Within r2SCAN, FeCoP<sub>2</sub> (space group P2<sub>1</sub>/c) is found to have a V/N of 11.2 Å^3/atom.
Within r2SCAN+U, BaPbFeNbO<sub>6</sub> (space group Aem2) is found to have a V/N of 13.2 Å^3/atom.
Within r2SCAN+D4, Zr<sub>3</sub>Te<sub>4</sub> (space group P-3m1) is found to have a V/N of 26.8 Å^3/atom.
Lu3NbOs4 (space group P4/mmm) was studied in r2SCAN+rVV10, where its V/N equals 17.5 Å^3/atom.
Within r2SCAN+rVV10, MgZnTe<sub>2</sub> (space group P3m1) is found to have a V/N of 30.8 Å^3/atom.
Within r2SCAN+rVV10, Nb<sub>5</sub>Ni<sub>4</sub>P<sub>4</sub> (space group I4/m) is found to have a V/N of 13.2 Å^3/atom.
In the lab, YMg2 (P63/mmc) shows a volume of 25.47 Å³/atom (diffraction). Within r2SCAN, YMg<sub>2</sub> (space group I4/mmm) is found to have a V/N of 26.0 Å^3/atom.
GaAlO<sub>3</sub> (space group Cc) was studied in r2SCAN, where its V/N equals 13.8 Å^3/atom.
Within r2SCAN+U, CsTlNi2Mo3O12 (space group P213) is found to have a V/N of 16.1 Å^3/atom.
Within PBEsol, Tc6GeSi (space group P4/mmm) is found to have a V/N of 13.6 Å^3/atom.
Li2PtGe2 (space group R-3m) was studied in PBEsol, where its V/N equals 14.2 Å^3/atom.
Within r2SCAN+rVV10, HgZn<sub>3</sub>Sb<sub>8</sub> (space group P2<sub>1</sub>) is found to have a V/N of 31.7 Å^3/atom.